Calculated properties

InAlN₂ in No. 160, -3% biaxial strain in the (0001) plane by DFT-PBEsol => mean atomic volume 12 Å^3/atom
bcc gold by MACE-MPA-0 (machine-learned potential) => mean atomic volume 18 Å^3/atom; vs lab value: Au (Fm-3m): volume 16.96 Å³/atom (diffraction)